## Ta-W compound TaW5 in Cmmm, -3.6% uniaxial strain along [001]
EAM (force field) results
atomic volume: 16 Å³/atom

## AlB4P4Sb in Imm2
DFT-r2SCAN results
atomic volume: 14 Å³/atom

## HgPb2Sn2Te5 (mercury lead tin telluride) in Imm2
DFT (LDA) results
atomic volume: 30 Å³/atom

## Nb5Ge (niobium germanide) in P2/m
DFT-r2SCAN results
atomic volume: 17 Å³/atom

## Zr-Cu-Ag compound ZrCuAg in I4mm
DFT-r2SCAN results
atomic volume: 17 Å³/atom

## Hf-Zr compound Hf4Zr in I4/m
SevenNet-l3i5 (machine-learned potential) results
atomic volume: 23 Å³/atom

## Ni-Au-In compound Ni2AuIn in P4/mmm
SevenNet-l3i5 (machine-learned potential) results
atomic volume: 15 Å³/atom

## In4AsBi3 in P-43m
HISS results
atomic volume: 35 Å³/atom

## Mg-Sc-Ag compound Mg2ScAg in F-43m
DFT-HSE06 results
atomic volume: 20 Å³/atom

## Cd4Zn3S6Se in R3m, at 2 GPa
DFT-HSE06 results
atomic volume: 23 Å³/atom

## YHfP2 (yttrium hafnium phosphide) in R-3m
rMS-RPBEl results
atomic volume: 20 Å³/atom

## calcium tin oxide in R-3, -3% uniaxial strain along [11-20]
DFT (LDA) results
atomic volume: 13 Å³/atom
observed: unstrained CaSnO3 (R-3): volume = 13.29 Å³/atom (diffraction)

## rock-salt HfN in Fm-3m
DFT-r2SCAN results
atomic volume: 12 Å³/atom
observed: volume = 11.53 Å³/atom (diffraction)

## Ba-Ca-Ga-Sn compound Ba2Ca2GaSn in P-1
DFT-r2SCAN results
atomic volume: 38 Å³/atom

## CdZn2HgSeTe3 in Cm, +2% biaxial strain in the (001) plane
DFT-PBEsol results
atomic volume: 30 Å³/atom

## tin arsenide in P6_3/mmc
M06-SX results
atomic volume: 24 Å³/atom

## Y2AuO2 (yttrium gold oxide) in I4/mmm
OFR2 results
atomic volume: 17 Å³/atom

## Ti2Cd in C2/m
DFT-r2SCAN results
atomic volume: 18 Å³/atom
observed: Ti2Cd (I4/mmm): volume = 18.36 Å³/atom (diffraction)

## nitrogen in Immm, at 1.5 GPa
rev-vdW-DF2 results
atomic volume: 17 Å³/atom

## HfTeS4 in C2/m
rev-vdW-DF2 results
atomic volume: 23 Å³/atom

## Mg4IrPdGe2 (magnesium iridium palladium germanide) in P-6m2
DFT-r2SCAN results
atomic volume: 17 Å³/atom

## Sn2Pt2S7Te in Cm
DFT-r2SCAN results
atomic volume: 23 Å³/atom

## LaAgCdP2 (lanthanum silver cadmium phosphide) in P3m1
DFT-PBEsol results
atomic volume: 22 Å³/atom

## ditantalum silicide in I4/mcm
r²SCAN+rVV10 results
atomic volume: 16 Å³/atom